First-principles data

trigonal Te (#154) | GGA-PBE | volume: 35.0 Å³/atom [observed: volume 33.99 Å³/atom (diffraction)]
NiAl (R-3m), neutral Al vacancy, 32-atom cell, Ni-rich | MACE-MPA-0 (machine-learned potential) | formation energy: 0.83 eV